According to r2SCAN meta-GGA, the (110) facet of MoV₂Ti (F-43m) (4.3-Å-thick slab) has an average nearest-neighbor distance ⟨dNN⟩ of 2.415 angstrom, a film thickness measured between the outermost atomic centers of 2.387 angstrom and a min. internuclear distance of 2.331 angstrom.
At the r2SCAN meta-GGA level, the (11-20) facet of AlZr₆O (R-3) (12.5-Å-thick slab) shows a near-Fermi-level density of states (DOS, window half-width ≈ 0.2 eV) of 0.978 states/eV per atom.
According to AM05, a substitutional Ta impurity at the Ti site in SnB₂TiO₆ (R-3) (1 of 4 replaced) has a cell spin magnetic moment of 1 Bohr magnetons and a maximum site-projected spin moment of 0.434 Bohr magnetons.
At the HSE06 hybrid DFT level, ordered Ba₀.₇₅Sr₀.₂₅Se₀.₂₅Te₀.₇₅ (Amm2) (remark: doubtful) shows an average electron effective mass of 0.37 m_0.
According to PBEsol+DMFT, a substitutional Nb impurity at the Ga site (site 2 of 2) in β-Ga₂Se₃ (Cc) (1 of 12 replaced) has a maximum long-time d-shell magnetic moment in the paramagnetic phase of 1.759 Bohr magnetons and a max. instantaneous d moment of 2.192 Bohr magnetons.
According to B1WC, a neutral missing Ni atom in VNiNa₂F₇ (Imma) (44-atom supercell) (remark: not the ground state; doubtful) has a calculated maximum gap around the Fermi energy of 0.570 eV.
At the r2SCAN meta-GGA level, the (100) surface of V7Cr (I4/mmm) (4.2 Å film) shows a workfunction of 4.71 eV.
At the r2SCAN+D3(BJ) level, a two-dimensional crystal of ordered PtS₀.₅Se₀.₇₅Te₀.₇₅ (Cm) (1L) (remark: doubtful) shows an ionization potential (IP) of 4.41 eV.
At the r2SCAN meta-GGA level, a neutral missing Ba atom (next to 2 Se and 4 Te) in ordered BaSe₀.₂₅Te₀.₇₅ (Cmmm) (32-atom cell, μi = μi(pure element)) shows a formation enthalpy of 6.84 eV.
At the HSE06 hybrid DFT level, the (100) surface of K2CN2 (C2/m) (5.4 Å film) shows a calculated band gap of 2.70 eV.
According to rVV10, a substitutional W impurity at the Sn site (6-fold site) in Sn₃O₄ (P2₁/c) (1 of 12 replaced) has a unit cell dimension a of 8.331 angstrom, a length of lattice vector b of 4.916 angstrom, a unit-cell edge length c of 5.851 angstrom, an average distance from the dopant site to its 6 nearest neighbors of 2.005 angstrom and a relative change in volume per atom of -1.133 %.
According to HISS, Cd2Zn3S2Te3 (R3m) has a calculated smallest direct gap of 1.261 eV.
According to HSE06 hybrid DFT, a neutral Ti vacancy in TiMnAl2 (P4/mmm) (32-atom cell, from the pure elements) (remark: doubtful: it includes the strain energy of another functional's geometry) has a formation enthalpy of 1.76 eV.
At the DFT (PBEsol) level, Sc₆Sb₅Se (C2/m) shows a Debye temperature from elastic constants of 311.8 K.
At the HSE06 hybrid DFT level, PbCs₂Cl₂IBr (Fmm2) shows an energy of mixing ΔE_mix (reference states: Cs₂PbCl₂Br₂ and Cs₂PbCl₂I₂, both in space group I4/mmm) of 1.686 meV atom⁻¹.
At the HSEsol level, a substitutional Si impurity at the C site (site 1 of 4) in Ti₂Ta₅C₇ (R-3m) (doped with 4.76% silicon) shows a near-Fermi-level density of states (DOS, window half-width ≈ 0.4 eV) of 0.237 states/eV per atom.
According to AM05, a substitutional Fe impurity at the Co site in CoLa₂MgC (P4/mmm) (1 of 6 replaced) (remark: doubtful: it includes the strain energy of another functional's geometry) has a substitution energy of 0.13 eV.
As measured, Sn (I41/amd) has a volume of 27.06 Å³/atom (298 K, diffraction). According to PET-OMAD-S (machine-learned potential), Sn (P63/mmc) has a volume per atom of 34.8 Å3/atom.
According to r2SCAN+SOC, the (010) facet of In₂Te (Cmcm) (19.4-Å-thick slab) has a calculated band gap of 0.00 eV.
According to DFT (PBEsol), Mo₂NbTiN₄ (P-6m2) has an elastic stiffness constant C33 of 800.4 GPa, an elastic stiffness constant C44 of 251.3 GPa, a Poisson's ratio (Voigt–Reuss–Hill average) of 0.217, a longitudinal wave velocity of the polycrystalline aggregate of 9.033 km s⁻¹, an isotropic aggregate VS of 5.429 km s⁻¹ and a Debye temperature from elastic constants of 831.7 K.
According to DFT (PBEsol), the (10-11) surface of geikielite (MgTiO3) (R-3) (12.5 Å film) has an ionization potential (IP) of 6.24 eV.
At the HSE06 hybrid DFT level, Tl substituting for In in BiInO3 (Pnma) (25% Tl) shows a unit cell dimension a of 6.082 angstrom, a length of lattice vector b of 8.151 angstrom, a unit-cell edge length c of 5.615 angstrom, an average distance from the dopant site to its 6 nearest neighbors of 2.266 angstrom and a relative change in volume per atom of 1.834 %.
At the r2SCAN meta-GGA level, neutral Sn on the Sb site in Sn₄Pd₂Sb (R-3m) (28-atom supercell) shows a mean outward displacement of first-shell atoms from the defect site of -0.018 angstrom and a largest displacement of a host atom of 0.086 angstrom.
At the r2SCAN+rVV10 level, a neutral I vacancy (site 3 of 4) in Rb2FeI4 (P21) (28-atom cell) shows a cell spin magnetic moment of 15 Bohr magnetons and a maximum site-projected spin moment of 3.432 Bohr magnetons.
According to DFT (PBEsol), the (100) facet of Mo₂Ta₆Hf (C2/m) (9.8-Å-thick slab) has a workfunction of 4.05 eV.
According to r2SCAN+D3(BJ)-ATM, the (110) facet of chalcopyrite CuBSe₂ (3.7-Å-thick slab) has an ionization potential (IP) of 5.83 eV.
According to r2SCAN meta-GGA, Ga₂AgSc₂ (P4/mbm) has a unit cell dimension a of 6.754 angstrom, a unit-cell edge length c of 4.133 angstrom, a D_calc of 5.941 g cm⁻³, an average nearest-neighbor distance ⟨dNN⟩ of 2.668 angstrom and a min. internuclear distance of 2.544 angstrom.
According to DFT-LDA, the (100) facet of SnCuAg₂Te₄ (I-42m) (12.2-Å-thick slab) has a workfunction of 4.86 eV.
At the PET-OMat-S (machine-learned potential) level, a substitutional Ni impurity at the Rh site in a sheet of AlRhCl₆ (1 of 4 replaced) shows a substitution energy of 0.48 eV.
According to r2SCAN meta-GGA, La9Ru4In5 (I4/mmm) has a unit cell dimension a of 10.89 angstrom and a unit-cell edge length c of 8.369 angstrom.
At the mBEEF level, the (110) facet of Bi₂In₂Au₃ (C2/m) (8.1-Å-thick slab) shows a near-Fermi-level density of states (DOS, window half-width ≈ 0.2 eV) of 0.473 states/eV per atom.
At the DFT (PBEsol) level, the (010) facet of Ag₃GeS₄ (Pmn2₁) (13.6-Å-thick slab) shows a surface energy of 0.18 J/m².